* GaAlP2 in R3m, rhombohedral, under biaxial strain of -4.5% in the (0001) plane: PBEsol energy relative to the unstrained cell 49.51 meV/atom, mean in-plane stress, positive in tension -9.020 GPa
* La2NiO4 in Fmmm, orthorhombic, under biaxial strain of +2.4% in the (110) plane: PBEsol magnetic moment 0.00 μB per atom
* MoNbTi2O8 in C2/m, monoclinic, ε_biax = -3% in the (010) plane, all other strains zero: PBE magnetic moment 0.15 μB per atom
* In2Ga2N3As in Pm, -0.75% uniaxial strain along [100]: PET-OMAD-S (machine-learned potential) energy relative to the unstrained cell 0.478 meV/atom, uniaxial stress, positive in tension -1.318 GPa
* Y2Sc5GaN8 in P4/mmm, tetragonal, under biaxial strain of -2% in the (001) plane: HSE06 theoretical band gap 1.09 eV
* Zr2NbHfSi4 in Pm: PET-OMat-S (machine-learned potential) formation energy -0.82 eV per atom
* HgBrI in P-4m2, tetragonal: LDA formation energy -0.70 eV per atom
* NbAg3 in Pm-3m, cubic: PBE density of states within about 0.2 eV of the Fermi level 2.160 states/eV per atom, mean Fermi velocity 1.817 10⁵ m/s
* Pt3NiGe2Si2 in Pm, +2.4% uniaxial strain along [010]: SevenNet-0 (machine-learned potential) volume 15.4 Å³ per atom
* diamond cubic silicon: GFN1-xTB (tight binding) longitudinal speed of sound in a polycrystal 8.318 km/s, transverse speed of sound in a polycrystal 4.711 km/s, elastic Debye temperature 556.7 K; vs experimental value: longitudinal speed of sound = 8.99 km/s (single crystal), transverse speed of sound = 5845 m/s (diamond, 298 K), Debye temperature = 645 K (cubic, single crystal)
* Pt3Fe in C2/m, monoclinic: PBE (remark: not the ground state) volume 15.0 Å³ per atom; vs experimental value: Pt3Fe (Pm-3m): volume = 14.42 Å³/atom (diffraction)
* In3Ga2AlP6 in Cm, monoclinic: PBEsol formation energy -0.31 eV per atom
* BaBrI in F-43m, cubic, at p = 8 GPa: r2SCAN (remark: without LO-TO splitting) highest zone-center phonon 136 cm⁻¹
* In3AlO6 in R3, rhombohedral: SevenNet-0 (machine-learned potential) elastic constant C44 59.83 GPa, Poisson's ratio (Hill average) 0.323, longitudinal speed of sound in a polycrystal 6.167 km/s, transverse speed of sound in a polycrystal 3.151 km/s, elastic Debye temperature 459.0 K
* TaVO5 in Pm, at 3 GPa: r2SCAN theoretical smallest direct gap 1.551 eV
* AlB5N5P in P3m1: GFN1-xTB (tight binding) volume 10.4 Å³ per atom